Computed values

Cs3ErAs2 (Ibam); r²SCAN (remark: 4f levels left out); computed energy band gap 0.96 eV
K5AgPb3I12 (P2/m); HSEsol; computed energy band gap 3.47 eV
La6SiTe5 (P-3m1); HSE; computed energy band gap 0.00 eV
BaTi6O13 (P-1); HSE; computed energy band gap 4.31 eV
Li2CdGeS4 (Pmn21); HSE06+D3; computed energy band gap 3.63 eV; vs measured: band gap = 3.15 eV
As2SeS2 (C2/m); G0W0 with spin-orbit coupling; computed energy band gap 1.42 eV; vs measured: As2SeS2 (amorphous): optical gap = 2.1 eV
Cd2GeSiAs4 (I-42m); HSE; computed energy band gap 0.00 eV
K12BaY13SbS25 (P1); HSE; computed energy band gap 1.98 eV
ordered MgSe0.5S0.5 (P4/mmm); HSE; computed energy band gap 3.08 eV
Ca3CdZnAs2S2 (R-3m); r2SCAN+rVV10; computed energy band gap 1.09 eV
Ti5C3O2 (R-3m); r²SCAN; computed energy band gap 0.00 eV
La2Zn2SbAsO2 (P2/m); HSEsol; computed energy band gap 1.16 eV
Ba2AgReO6 (I4/m); r²SCAN; computed energy band gap 1.51 eV
Sn(SO4)F2 (P21/c); HSE; computed energy band gap 4.62 eV
Bi2Cd3OF10 (R-3m); HSE; computed energy band gap 4.02 eV
C3AsN3F8 (C2/c); an optimally tuned hybrid with spin-orbit coupling; computed energy band gap 9.24 eV
LiSiSe2 (P2/c); HSE; computed energy band gap 2.62 eV
Sr3Bi2O6 (R-3); HSE; computed energy band gap 3.92 eV
WO3 (P6/m); GGA-PBEsol; computed energy band gap 1.58 eV; vs measured: WO3 (P21/c): band gap = 2.7 eV
Cu4Ga3AlTe8 (P-4); HSE; computed energy band gap 1.50 eV; vs measured: CuAl0.25Ga0.75Te2 (alloy, I-42d): band gap = 1.34 eV (nanostructure)
RbCu(OH)4 (C2/m); HSE; computed energy band gap 3.19 eV
CsKLi4Se2S (P4/nmm); HSE; computed energy band gap 3.45 eV
KNbTe2 (P31m); HSE; computed energy band gap 1.04 eV
RbCuO (I4/mmm); HSE06 with spin-orbit coupling; computed energy band gap 2.73 eV
Cs3CuSi4 (P-4m2); HSE; computed energy band gap 1.20 eV
KNa3Ga4Te8 (P422); HSE; computed energy band gap 0.97 eV
Y3BiO7 (P-1); HSE; computed energy band gap 3.05 eV
ZnBe2Se3 (Cc); HSE; computed energy band gap 3.53 eV
Mo3Ga3Si2As (C2); HSE; computed energy band gap 0.00 eV
CoPd2 (P-3m1); r²SCAN; computed energy band gap 0.00 eV
Ti2TaAu2N2 (P63/mmc); r²SCAN; computed energy band gap 0.00 eV
Bi3In2Ga3O12 (Ia-3d); HSE; computed energy band gap 4.41 eV